Simulation summary

LAK predicts that GdPdBi (space group F-43m) has a spin moment of Gd of 7.09 μB.

r²SCAN0 gives Ru2MnGe (space group Fm-3m) a lattice constant a of 5.965 Å. As measured, it has a = 5.985 Å (L21, 298 K).

HSEsol predicts that LiOH (space group #129) has a formation energy of -1.64 eV/atom. Measurements on it find a formation enthalpy of -487.5 kJ/mol (298 K, reaction-solution calorimetry).

DFT (PBE) gives Bi3O4Cl (space group #15) a lattice constant a of 19.749 Å, a lattice constant b of 5.798 Å, a lattice constant c of 5.823 Å and a cell angle β of 107.10 degrees.

revPBE+D3 predicts that YAuGe (space group P63mc) has a lattice constant a of 4.420 Å and a lattice constant c of 7.124 Å. Experimentally, YAuGe (P63mc) has a = 4.406, c = 7.301 Å (single crystal, 295 K, single-crystal X-ray diffraction).

r²SCAN, Reuss's bound, as under hydrostatic pressure gives magnesite (MgCO3) (space group R-3c) a bulk modulus of 113 GPa. Experimentally, it has a bulk modulus of 114 GPa (magnesite, single crystal, 298 K, adiabatic).

rVV10 gives RbCuZrSe3 (space group Cmcm) a volume of 25.8 Å³/atom.

PBE+D3 gives Cs2Hg3I8 (space group Cm) a volume of 44.7 Å³/atom. As measured, Cs2Hg3I8 (Cm) has a volume of 45.23 Å³/atom (294 K, diffraction).